ordered SrTa0.5Nb0.5NO2 (P4cc) (at 5 GPa) was studied in r²SCAN, where its electron effective mass equals 0.57 electron masses.
Within GLLB-SC, I2Br (C2) (+1% uniaxial strain along [100], other dimensions held) (remark: doubtful) is found to have a hole mass (harmonic mean over directions) of 1.037 m_e.
La1 P1 (Pm-3m) was studied in GGA-PBEsol, where its volume equals 23.2 Å³ per atom. In the lab, La1 P1 (Fm-3m) shows a volume of 27.34 Å³/atom (diffraction).
Hg2CdSTe2 (I-4m2) was studied in PET-MAD-S 1.6 (machine-learned potential) (remark: without LO-TO splitting), where its highest zone-center phonon equals 208 cm⁻¹.
Al9 Nb1 Ti2 (C2/m) (+3% biaxial strain in the (001) plane, other dimensions held) was studied in GGA-PBEsol, where its calculated band gap equals 0.00 eV.
Within N12-SX, W4Nb5 (P-3m1) is found to have a density of states within about 0.2 eV of the Fermi level of 0.662 states/eV per atom.
δ-WC (+1.5% uniaxial strain along [11-20]) was studied in HSE, where its volume equals 10.4 Å³ per atom. In experiments on unstrained WC (P-6m2), the volume is 10.38 Å³/atom (300 K, diffraction).
2H-NbS2 (+0.75% biaxial strain in the (0001) plane) was studied in r²SCAN+D3(BJ), where its calculated band gap equals 0.00 eV. In the lab, unstrained NbS2 (2H, P63/mmc) shows a band gap of 0 eV (a metal, no gap).
Within PET-MAD-S 1.6 (machine-learned potential), monoclinic AlNbO4 (+4.5% shear strain between [100] and [010]) is found to have an energy relative to the unstrained cell of 4.672 meV/atom and a shear stress of 2.778 GPa.
Ba3PbO4 (Amm2) was studied in SevenNet-0 (machine-learned potential), where its volume equals 21.5 Å³ per atom.
Bi1 O6 Pb2 Ta1 (I4/m) was studied in GGA-PBEsol (remark: without LO-TO splitting), where its highest zone-center phonon equals 764 cm⁻¹.
Within HSE, tetragonal beta-Bi2O3 is found to have a calculated band gap of 2.63 eV. As measured, Bi2O3 (P-421c) has a band gap of 2.58 eV (β, indirect).